crystal  symmetry  case  theory  result  experiment
monoclinic CoNiO₂  P2/m, monoclinic  -  DFT (LDA)  a-axis lattice constant 3.000 angstrom; b 2.765 angstrom; unit cell dimension c 4.098 angstrom; calculated density 7.309 g/cm3; mean NN distance 2.040 angstrom; β (conventional cell) 90.04 °  -
monoclinic Nb₃AsP₂  Cm, monoclinic  Cm order with 42% unlike pairs  DFT (PBEsol)  a-axis lattice constant 11.88 angstrom; b 3.356 angstrom; unit cell dimension c 10.09 angstrom; calculated density 7.162 g/cm3; mean NN distance 2.529 angstrom; β (conventional cell) 106.5 °  -
tetragonal LiBiS₂  P4/mmm, tetragonal  +1.5% biaxial strain in the (001) plane  DFT (PBE)  a-axis lattice constant 4.066 angstrom; unit cell dimension c 5.429 angstrom; calculated density 5.182 g/cm3; mean NN distance 2.714 angstrom; minimum distance from S to its nearest neighbors 2.714 angstrom; largest S–ligand distance in the first coordination shell 2.875 angstrom  -
InGaAl2AsSb3  Pm  +2% uniaxial strain along [010]  DFT (r2SCAN)  a-axis lattice constant 7.100 angstrom; b 4.408 angstrom; unit cell dimension c 7.463 angstrom; calculated density 4.825 g/cm3; mean NN distance 2.608 angstrom; minimum distance from As to its nearest neighbors 2.509 angstrom  -
hexagonal Cs₂Se  P6₃/mmc, hexagonal  at 2 GPa  DFT (PBE)  a-axis lattice constant 5.909 angstrom; unit cell dimension c 7.664 angstrom; calculated density 4.940 g/cm3; mean NN distance 3.552 angstrom; minimum distance from Se to its nearest neighbors 3.412 angstrom; largest Se–ligand distance in the first coordination shell 3.412 angstrom  Cs2Se (phase not stated) at ambient pressure: density = 4.39 g/cm³ (pycnometric)
orthorhombic FePt₂Cu  Pmmm, orthorhombic  -1% uniaxial strain along [010]  DFT (PBEsol)  a-axis lattice constant 3.592 angstrom; b 3.834 angstrom; unit cell dimension c 3.908 angstrom; calculated density 15.72 g/cm3; mean NN distance 2.627 angstrom; minimum distance from Fe to its nearest neighbors 2.627 angstrom  unstrained FePt2Cu (tulameenite, P4/mmm): density = 14.9 g/cm³
orthorhombic ordered Ta₀.₅Nb₀.₅O₂  Pmmm, orthorhombic  at 6 GPa  DFT (r2SCAN)  a-axis lattice constant 2.857 angstrom; b 6.957 angstrom; unit cell dimension c 6.963 angstrom; calculated density 8.108 g/cm3; mean NN distance 1.988 angstrom; minimum distance from O to its nearest neighbors 1.965 angstrom  -
monoclinic TaWMo₆  Pm, monoclinic  -0.5% biaxial strain in the (001) plane  DFT (PBEsol)  a-axis lattice constant 2.719 angstrom; b 4.436 angstrom; unit cell dimension c 10.37 angstrom; calculated density 12.54 g/cm3; mean NN distance 2.704 angstrom; minimum distance from Ta to its nearest neighbors 2.719 angstrom  -
monoclinic HfCl₄  P2/c, monoclinic  +1% uniaxial strain along [001]  PBE+D3(BJ)  a-axis lattice constant 6.309 angstrom; b 7.304 angstrom; unit cell dimension c 6.238 angstrom; calculated density 3.924 g/cm3; mean NN distance 2.386 angstrom; minimum distance from Cl to its nearest neighbors 2.317 angstrom  HfCl4 (P2/c): a = 6.327, b = 7.377, c = 6.2 Å (diffraction, on the paper's own axes); unstrained HfCl4 (P2/c): density = 3.9 g/cm³
cubic VNiSi  F4̄3m, cubic  +1.5% biaxial strain in the (111) plane  DFT (PBEsol)  a-axis lattice constant 5.453 angstrom; calculated density 5.644 g/cm3; mean NN distance 2.336 angstrom; minimum distance from V to its nearest neighbors 2.337 angstrom; largest V–ligand distance in the first coordination shell 2.370 angstrom; relative change in the (111) interplanar spacing -1.167 %  -
hexagonal ordered Sn₁.₅Ge₁.₅N₄  P6̄, hexagonal  +1% biaxial strain in the (0001) plane  DFT (PBE)  a-axis lattice constant 8.597 angstrom; unit cell dimension c 3.268 angstrom; calculated density 5.447 g/cm3; mean NN distance 1.919 angstrom; minimum distance from Sn to its nearest neighbors 2.023 angstrom; largest Sn–ligand distance in the first coordination shell 2.101 angstrom  -
HfTiSi2  Pmc21  +1% biaxial strain in the (001) plane  DFT (PBE)  a-axis lattice constant 3.757 angstrom; b 5.196 angstrom; unit cell dimension c 6.697 angstrom; calculated density 7.178 g/cm3; mean NN distance 2.553 angstrom; minimum distance from Ti to its nearest neighbors 2.658 angstrom  -
lacunar spinel Mo₄AlS₈  F4̄3m, cubic  -  DFT (PBEsol)  a-axis lattice constant 9.665 angstrom; calculated density 4.909 g/cm3; mean NN distance 2.309 angstrom  a = 9.719 Å (diffraction)
β-quartz GeO₂  -  -  DFT (LDA)  a-axis lattice constant 5.351 angstrom; unit cell dimension c 5.910 angstrom; calculated density 3.556 g/cm3; mean NN distance 1.739 angstrom; minimum distance from O to its nearest neighbors 1.739 angstrom; largest O–ligand distance in the first coordination shell 1.739 angstrom  GeO2 (α, tetragonal, P42/mnm): density = 6.239 g/cm³ (293 K)
B-phase VO₂  -  -  DFT (PBE)  a-axis lattice constant 12.02 angstrom; b 3.722 angstrom; unit cell dimension c 6.428 angstrom; calculated density 4.005 g/cm3; mean NN distance 1.816 angstrom; β (conventional cell) 107.0 °  a = 12.093, b = 3.702, c = 6.433 Å (on the paper's own axes), density = 4.05 g/cm³ (VO2(B))
orthorhombic CdMgZn₂Te₄  Pmm2, orthorhombic  +4.5% uniaxial strain along [010]  DFT (PBE)  a-axis lattice constant 4.492 angstrom; b 9.379 angstrom; unit cell dimension c 6.250 angstrom; calculated density 4.905 g/cm3; mean NN distance 2.741 angstrom; minimum distance from Cd to its nearest neighbors 2.847 angstrom  -